r²SCAN gives hexagonal tungstic oxide (#191) a ΔEf of -2.3 eV per atom. Experiment gives WO3 (P21/c) a formation enthalpy of -842.9 kJ/mol.

PBE gives Ga substituting for Au in pyrite-type gold diantimonide (1 in every 8 substituted) a density of electronic states g(E) within roughly 0.4 eV on either side of the Fermi level of 0.390 states/eV per atom.

r²SCAN gives the (100) surface of YAl4N5 (C2/m) (4.3 Å film) a work function φ of 5.1 eV.

HSE06@PBE gives the (11-20) facet of hexagonal yttrium oxide sulfide (#164) (5.7 Å slab) a calculated energy gap of 3.2 eV. When bulk Y2O2S (P-3m1) is measured, the band gap is 4.8 eV.

PBE predicts that SnGe₂Si₅C₄ (#6) (remark: doubtful: the cell and its end members may not have kept one structure) has a mixing energy relative to Ge₃Si₅C₄ and Sn₃Si₅C₄ in the Pm structure of 11.84 meV/atom.

PBE gives a (111) film of Pt (about 9 Å thick, with Ir for the outermost Pt) a density of electronic states g(E) within roughly 0.2 eV on either side of the Fermi level of 1.971 states/eV per atom.

HSE06@PBE predicts that the (0001) facet of β-trisilicon tetranitride (#176) (5.9 Å slab) has a valence band maximum below the vacuum level of 7.0 eV.

PBE0@PBE gives the (010) facet of Sr₃P₄ (#43) (8.6 Å slab) a conduction band minimum below the vacuum level of 1.5 eV.

PBE predicts that In₅PAs₄ (#160) (remark: without LO-TO splitting) has a highest-frequency Γ mode without LO–TO splitting of 296 cm-1.

PBEsol predicts that a neutral Ga vacancy (site 2 of 2) in GaAlN2 (P3m1) (32-atom cell) (remark: doubtful: the moment doesn't fit the electron count, so bands are partly filled on this k-mesh) has a net spin magnetization integrated over the cell of 1.413 μ_B and a highest spin magnetic moment among all atomic sites of 0.326 μ_B.

r²SCAN predicts that Al substituting for Ge (site 2 of 2) in SnGe2N4 (Cc) (1 in 8) has a net spin magnetization integrated over the cell of 0.998 μ_B and a highest spin magnetic moment among all atomic sites of 0.113 μ_B.

r2SCAN+rVV10 predicts that BaCo2As2O8 (R-3) has a highest spin magnetic moment among all atomic sites of 2.680 μ_B. As measured, BaCo2As2O8 (R-3) has an ordered moment of 2.5 μB (single crystal, for Co, 1.8 K, VSM).

r2SCAN+rVV10 predicts that a neutral Li vacancy in LiH (R-3m) (under -2.4% of biaxial strain in the (111) plane, 54-atom cell, H-rich) (remark: doubtful: it includes the strain energy of another functional's geometry) has an E_form of 2.5 eV.

revPBE predicts that the (110) facet of alpha-caesium chloride (11.5 Å slab) has a conduction band minimum below the vacuum level of 0.9 eV.

PBE+D3 predicts that the (110) facet of chalcopyrite cadmium tin diarsenide (4.3 Å slab) has a valence band maximum below the vacuum level of 5.2 eV.

PBE0@PBE predicts that a freestanding sheet of GaIn₅Te₄Se₂ has a calculated energy gap of 2.9 eV.

r²SCAN gives P substituting for As (next to 4 Cu and 5 Mn) in Mn3CuAs2 (P4mm) (25% P) a density of electronic states g(E) within roughly 0.4 eV on either side of the Fermi level of 0.415 states/eV per atom, a DOS spin polarization near EF of 13.29 %, a net spin magnetization integrated over the cell of 16.04 μ_B and a highest spin magnetic moment among all atomic sites of 3.747 μ_B.

r2SCAN+D3(BJ)-ATM gives a neutral As-site vacancy in luzonite-type Ga₃InAs₄ (32-atom cell, chemical potentials of the pure elements) (remark: doubtful: it includes the strain energy of another functional's geometry) an E_form of 3.4 eV.

AM05 predicts that Br substituting for Te in rock salt lanthanum monotelluride (1 in every 16 substituted) (remark: doubtful: it includes the strain energy of another functional's geometry) has a substitution energy E_sub of 0.2 eV.

r2SCAN+D3(BJ)-ATM gives a neutral Y-site vacancy in MgAgY (#157) (supercell of 27 atoms) a density of electronic states g(E) within roughly 0.4 eV on either side of the Fermi level of 0.762 states/eV per atom.

PBE gives LaYTa2O8 (P1) an average distance from La to its 7 nearest neighbors of 2.462 Å.

HSE06@PBE predicts that a freestanding sheet of MoWSSe₃ (#31) (2-layer-thick film) has a calculated energy gap of 1.6 eV.

HSE06 predicts that Be₂CaAs₂ (#164) has a calculated energy gap of 1.2 eV.

PBEsol gives As substituting for P in cristobalite-type boron orthophosphate (#82) (1 in every 5 substituted) a calculated largest spacing between adjacent energy levels near the Fermi level of 5.379 eV and a calculated occupied-unoccupied gap of 5.379 eV.